Crystal  Space group  Case  Theory  Remark  Result  measured
GdScO3  Pnma  -  PBE+D3  -  spin moment of Gd 6.78 μB  -
rock-salt KI  -  -  r2SCAN+rVV10  -  cohesive energy 2.88 eV per atom  cohesive energy = 527 kJ/mol (heats of formation)
Na2CdGe2S6  Cc  -  r2SCAN  -  energy of formation -0.82 eV per atom  -
Ba2ZnWO6  Fm-3m  -  r2SCAN+rVV10  -  volume 13.3 Å³ per atom  volume = 13.37 Å³/atom (diffraction)
CrB-type ZrPt  -  -  r2SCAN+D4  -  lattice constant a 3.431 Å; lattice constant b 10.377 Å; lattice constant c 4.275 Å  -
hexagonal FeGe  -  -  BLYP  in its own antiferromagnetic order  net moment 0.00 μB per atom  FeGe (P213): net moment = 0.5 μB/atom (on a bulk sample)
SrCu2O2  I4_1/amd  -  PBEsol  -  energy of formation -1.40 eV per atom  -
CsCl-type ZrIr  -  -  LDA  -  energy of formation -0.77 eV per atom  -
B1 CdO  -  -  optB88-vdW  -  longitudinal speed of sound 5.00 km/s; transverse speed of sound 2.45 km/s; Debye temperature 346 K  Debye temperature = 415 K (cubic)
fluorite-type AuGa2  -  -  r2SCAN+D4  -  energy of formation -0.22 eV per atom  -
CaTa2O6  Pnma  single point on the r2SCAN geometry  r2SCAN with independent particles and G0W0's gap, at long wavelengths  -  refractive index 2.04; birefringence 0.0746  -
corundum-type Cr2O3  -  -  optB88-vdW  -  lattice constant a 4.927 Å; lattice constant c 13.771 Å  a = 4.96, c = 13.59 Å (corundum)